compound  symmetry  functional  remark  result  observed
KBiGeS₄  P2₁/c  hybrid DFT (HSE06)  -  calculated least direct gap 2.90 eV; calculated band gap with spin-orbit coupling 2.32 eV  -
NaCl-type SrS  -  hybrid DFT (HSE06)  -  calculated least direct gap 3.96 eV  smallest direct gap = 4.83 eV (NaCl type, single crystal, 2 K, direct gap at X point)
Hg₃BeTe₄  I-42m  HSE06+D3  -  calculated least direct gap 1.02 eV; calculated band gap with spin-orbit coupling 0.71 eV; density 7.81 g/cm³; energy above competing phases 12 meV/atom  -
Sc3Ga5O12  P-1  hybrid DFT (HSE06)  -  calculated least direct gap 5.09 eV; calculated band gap with spin-orbit coupling 5.09 eV  -
KAg₂SbS₄  I-42m  hybrid DFT (HSE06)  -  calculated least direct gap 2.37 eV; calculated band gap with spin-orbit coupling 1.71 eV; density 4.00 g/cm³; energy above competing phases -9 meV/atom  -
Mg₂CdZnO₄  Pmn2₁  DFT (r2SCAN)  -  calculated least direct gap 2.03 eV  -
Sr3P4  Fdd2  hybrid DFT (HSE06)  -  calculated least direct gap 1.71 eV; calculated band gap with spin-orbit coupling 1.52 eV  -
CaAg₂Te₂  P-3m1  HSEsol  -  calculated least direct gap 1.78 eV; density 6.38 g/cm³; energy above competing phases -6 meV/atom  -
Ca₃MgGe₂O₈  P2₁/c  hybrid DFT (HSE06)  -  calculated least direct gap 5.48 eV  -
scheelite-type KTcO₄  -  hybrid DFT (HSE06)  -  calculated least direct gap 4.71 eV; calculated band gap with spin-orbit coupling 4.71 eV  -
BaGa₁₂O₁₉  P6₃mc  hybrid DFT (HSE06)  -  calculated least direct gap 4.14 eV; calculated band gap with spin-orbit coupling 4.10 eV; density 6.31 g/cm³; energy above competing phases 11 meV/atom  -
Ga2Si2O7  C2/c  hybrid DFT (HSE06)  -  calculated least direct gap 5.98 eV  -
Ge₂Te₃  P-3  r2SCANh  -  calculated least direct gap 2.08 eV; calculated band gap with spin-orbit coupling 1.97 eV; density 4.34 g/cm³; energy above competing phases -17 meV/atom  -
BaZn(CO₃)₂  R-3  hybrid DFT (HSE06)  -  calculated least direct gap 5.81 eV  -
CuGaTeS  I2₁2₁2₁  hybrid DFT (HSE06)  -  calculated least direct gap 1.36 eV  -
SrZrSe₃  Pnma  hybrid DFT (HSE06)  -  calculated least direct gap 0.75 eV  -
InAsO₃  R3m  hybrid DFT (HSE06)  -  calculated least direct gap 5.14 eV  -
BaV₂O₆  C222  hybrid DFT (HSE06)  -  calculated least direct gap 4.40 eV  -
CdSb4Se7  P-3m1  hybrid DFT (HSE06)  -  calculated least direct gap 0.48 eV; calculated band gap with spin-orbit coupling 0.37 eV  -
ZnInGaO4  R3m  hybrid DFT (HSE06)  -  calculated least direct gap 2.99 eV; calculated band gap with spin-orbit coupling 2.98 eV  ZnInGaO4 (R-3m): band gap = 3.5 eV (single crystal), band gap = 3.27 eV (powder, optical gap)
α-LiAlO2  R-3m  hybrid DFT (HSE06)  -  calculated least direct gap 8.53 eV  -
Nd2Pt2O7  Fd-3m  hybrid DFT (HSE06)  4f levels left out  calculated least direct gap 3.16 eV  -
LiBiGe₃Te₅  Cm  hybrid DFT (HSE06)  -  calculated least direct gap 1.07 eV; calculated band gap with spin-orbit coupling 0.43 eV  -
Ca6HfO8  Fm-3m  hybrid DFT (HSE06)  -  calculated least direct gap 5.85 eV; calculated band gap with spin-orbit coupling 5.80 eV; density 4.19 g/cm³; energy above competing phases 3 meV/atom  -